Simulation summary

ordered In$_{0.75}$Al$_{0.25}$P (#160)
functional: GFN1-xTB (tight binding)
average volume per atom: 25.1 Å³ per atom

KScSn$_{2}$O$_{6}$ (#38)
functional: PBEsol
average volume per atom: 13.3 Å³ per atom

Cd$_{4}$SSe$_{2}$Te (#156)
functional: PBEsol
average volume per atom: 28.7 Å³ per atom

Mg3Zn5O8 (Pm), Pm order with 54% unlike pairs
functional: optB88-vdW
average volume per atom: 12.2 Å³ per atom

In$_{3}$Ga$_{3}$N$_{4}$As$_{2}$ (#156), +0.75% uniaxial strain along [0001]
functional: PBEsol
average volume per atom: 16.9 Å³ per atom

SnSi$_{5}$ (#156), +1.2% biaxial strain in the (0001) plane
functional: r2SCAN
average volume per atom: 22.7 Å³ per atom

ordered Ge$_{0.2}$Si$_{0.8}$C (#82)
functional: PBEsol
average volume per atom: 10.6 Å³ per atom

MgGeO2 (P4mm), at 3 GPa
functional: rev-vdW-DF2
average volume per atom: 13.7 Å³ per atom

tantalum arsenide (TaAs) (#109), -0.75% biaxial strain in the (001) plane
functional: LDA
average volume per atom: 16.6 Å³ per atom

enargite Cu$_{3}$AsS$_{4}$, +0.75% biaxial strain in the (001) plane
functional: vdW-DF2
average volume per atom: 21.3 Å³ per atom
experimental value: unstrained Cu3AsS4 (Pmn21): volume 18.37 Å³/atom (diffraction)

Cu2TaNbO6 (R3), at 6 GPa
functional: PBE
average volume per atom: 11.0 Å³ per atom

K$_{2}$TaNbO$_{6}$ (#38)
functional: PBEsol
average volume per atom: 12.7 Å³ per atom

Ga4Al2P3As3 (P3m1), -1% uniaxial strain along [11-20]
functional: GFN1-xTB (tight binding)
average volume per atom: 22.5 Å³ per atom

NbMo3S8 (P-6m2)
functional: GFN1-xTB (tight binding)
remark: doubtful: it relaxed to a cell whose proportions differ from the given one's by over 8%
average volume per atom: 17.4 Å³ per atom

AgIn (#221)
functional: r2SCAN
average volume per atom: 20.8 Å³ per atom

Cs$_{4}$TiSnCl$_{12}$ (#123)
functional: LDA
average volume per atom: 27.3 Å³ per atom